* GaAl4N2P3 (I-4m2, tetragonal): HSE06 formation energy per atom -0.71 eV atom⁻¹
* CaLa2Cu (R-3m, rhombohedral): PET-OMat-S (machine-learned potential) wavenumber of the lowest-lying optical phonon at the Brillouin zone centre (negative if imaginary) 56.86 1/cm
* NiAsTe (Pmn2_1, orthorhombic): HISS calculated energy band gap 0.00 eV
* ordered Hg0.5Cd0.5C2N2S2 (I-4, tetragonal): r2SCAN (remark: doubtful: two programs disagree under PBEsol) c 4.241 Å [experiment: c = 4.218 Å (X-ray diffraction)]